compound, space group, case, theory, result, lab value
tetragonal silica, #139, external pressure of 9 GPa, DFT-PBEsol, volume 16.6 Å^3/atom, SiO2 (P3221) at ambient pressure: volume 12.56 Å³/atom (diffraction)
orthorhombic ordered K2LiAs0.5P0.5, #38, "(001) biaxial strain, ε = +3%", DFT-PBE, theoretical energy gap 0.69 eV, -